Simulation summary

formula; space group; case; functional; result; experiment
TaWMo2S8; Cm; -3.6% biaxial strain in the (100) plane; r²SCAN+D3(BJ); volume per atom 17 Å^3/atom; -
V3Nb3Ge2Si; P-62m; -; r2SCAN; "reflectance R at λ = 589 nm 59.05 %; refractive index at a wavelength of 589 nm 4.294; optical extinction coefficient at a wavelength of 589 nm 3.731; refractive index at a wavelength of 193 nm 2.094; optical extinction coefficient at a wavelength of 193 nm 2.259"; -
Ba3Cu; Cmmm, orthorhombic; -; r2SCAN; formation energy per atom 0.1 eV per atom; -
Na2AgF3; P-3m1, trigonal; -; PBEsol; ε(0) 8; -
ordered InAl0.5Ga0.5Se3; R3m, rhombohedral; +1.5% uniaxial strain along [11-20]; r²SCAN+D4; direction-averaged hole mass m_h (harmonic mean) 0.711 m_0; -
Pb3S2Te; P63mc, hexagonal; -; ωB97X; computed lowest direct bandgap 5.866 eV; -
FeRhPt4; Amm2, orthorhombic; -; r2SCAN; "reflectance R at λ = 589 nm 68.71 %; refractive index at a wavelength of 589 nm 2.817; optical extinction coefficient at a wavelength of 589 nm 4.631; refractive index at a wavelength of 193 nm 1.148; optical extinction coefficient at a wavelength of 193 nm 1.695"; -
chalcopyrite zinc silicon arsenide; I-42d, tetragonal; -3.6% biaxial strain in the (110) plane, other dimensions held; r2SCAN; computed VBM–CBM gap 1.0 eV; unstrained ZnSiAs2 (I-42d): band gap 1.74 eV (experimental pseudodirect gap quoted from Landolt-Börnstein)